Cl1 In2 P1 (space group R-3m) was studied in PET-OMAD-S (machine-learned potential), where its minimum optical phonon frequency ω_min at the Γ point (imaginary modes negative) equals -36.43 cm^-1. Within DFT (PBEsol), RuCuAl2 (space group P4/mmm) is found to have a minimum optical phonon frequency ω_min at the Γ point (imaginary modes negative) of 145.2 cm^-1. Ag1 Cu3 Ru2 S6 (space group C2/m) was studied in PET-OMAD-S (machine-learned potential), where its minimum optical phonon frequency ω_min at the Γ point (imaginary modes negative) equals -53.09 cm^-1. Within EAM (force field), gamma-titanium aluminide (space group P4/mmm) (under 3 GPa) is found to have a minimum optical phonon frequency ω_min at the Γ point (imaginary modes negative) of 287.6 cm^-1. InGaAsSb (space group R3m) (+1.2% biaxial strain in the (0001) plane) was studied in MACE-MPA-0 (machine-learned potential), where its minimum optical phonon frequency ω_min at the Γ point (imaginary modes negative) equals 45.38 cm^-1. Within MACE-MPA-0+D3(BJ) (machine-learned potential), Br1 Cl1 K2 (space group R-3m) is found to have a minimum optical phonon frequency ω_min at the Γ point (imaginary modes negative) of 83.75 cm^-1. C3 Hf4 N4 Zr3 (space group I4mm) was studied in PET-MAD-S 1.6 (machine-learned potential), where its minimum optical phonon frequency ω_min at the Γ point (imaginary modes negative) equals 64.91 cm^-1. Si3 Sn1 (space group P-4m2) was studied in GFN1-xTB (tight binding), where its minimum optical phonon frequency ω_min at the Γ point (imaginary modes negative) equals 73.87 cm^-1. Within SevenNet-0 (machine-learned potential), Al1 O6 Sc2 Ti1 (space group Fm-3m) is found to have a minimum optical phonon frequency ω_min at the Γ point (imaginary modes negative) of -322.7 cm^-1. Co3 Fe2 Ni1 (space group Cm) was studied in SevenNet-0 (machine-learned potential), where its minimum optical phonon frequency ω_min at the Γ point (imaginary modes negative) equals -40.13 cm^-1. LiH (space group Fm-3m) (+1.5% uniaxial strain along [110]) was studied in DFT-LDA, where its minimum optical phonon frequency ω_min at the Γ point (imaginary modes negative) equals 634.5 cm^-1. As1 B2 N1 (space group P-4m2) (+1% isotropic strain within the (110) plane) was studied in GFN1-xTB (tight binding), where its minimum optical phonon frequency ω_min at the Γ point (imaginary modes negative) equals 307.3 cm^-1. L12 PtNi3 (fixed PtCu3 cell) was studied in DFT (PBE), where its minimum optical phonon frequency ω_min at the Γ point (imaginary modes negative) equals 132.2 cm^-1. Within PET-OMat-S (machine-learned potential), Ni2 Pd1 Pt1 (space group I4/mmm) is found to have a minimum optical phonon frequency ω_min at the Γ point (imaginary modes negative) of 115.0 cm^-1. Ga1 In1 Sb2 (space group P3m1) (+1% isotropic strain within the (0001) plane) was studied in DFT (PBEsol), where its minimum optical phonon frequency ω_min at the Γ point (imaginary modes negative) equals 31.70 cm^-1. Within GFN1-xTB (tight binding), 4H-Ge (space group P63/mmc) (+1.5% biaxial strain in the (10-10) plane) is found to have a minimum optical phonon frequency ω_min at the Γ point (imaginary modes negative) of 41.98 cm^-1. Within PET-OMat-S (machine-learned potential), theta-tantalum nitride (space group P-6m2) is found to have a minimum optical phonon frequency ω_min at the Γ point (imaginary modes negative) of 501.4 cm^-1. Hf1 O6 Pb2 Ti1 (space group I4mm) was studied in DFT (PBEsol), where its minimum optical phonon frequency ω_min at the Γ point (imaginary modes negative) equals -36.45 cm^-1, its ⟨ε∞⟩ equals 6.908, its orientationally averaged refractive index in the long-wavelength limit equals 2.628 and its birefringence (ne − no) equals -0.055. 2H-silicon carbide (space group P6_3mc) (sheared by +3.38% between the [0001] and [1-100] axes) was studied in DFT (PBEsol), where its minimum optical phonon frequency ω_min at the Γ point (imaginary modes negative) equals 253.2 cm^-1, its ⟨ε∞⟩ equals 7.146 and its orientationally averaged refractive index in the long-wavelength limit equals 2.673. Measurements on unstrained SiC (2H, P63mc) find a refractive index of 2.6686 (at 500 nm). Measurements on unstrained SiC (P63mc) find an electronic permittivity of 6.51 (in the basal plane, long-wavelength limit of Cauchy fit to measured indices). Within Stillinger-Weber (force field), Cd3 Hg1 S2 Se2 (space group Pmm2) is found to have a minimum optical phonon frequency ω_min at the Γ point (imaginary modes negative) of 64.38 cm^-1. Within DFT (PBEsol), As1 B1 Ga1 P1 (space group R3m) is found to have a minimum optical phonon frequency ω_min at the Γ point (imaginary modes negative) of 106.4 cm^-1. TaNbBi2 (space group Imm2) was studied in PET-MAD-S 1.6 (machine-learned potential), where its minimum optical phonon frequency ω_min at the Γ point (imaginary modes negative) equals 89.97 cm^-1. Within PET-MAD-S 1.6 (machine-learned potential), cubic perovskite lanthanum aluminate is found to have a minimum optical phonon frequency ω_min at the Γ point (imaginary modes negative) of 154.8 cm^-1. Co4 Cr1 Ti1 (space group F-43m) was studied in MACE-MPA-0 (machine-learned potential), where its minimum optical phonon frequency ω_min at the Γ point (imaginary modes negative) equals 66.17 cm^-1.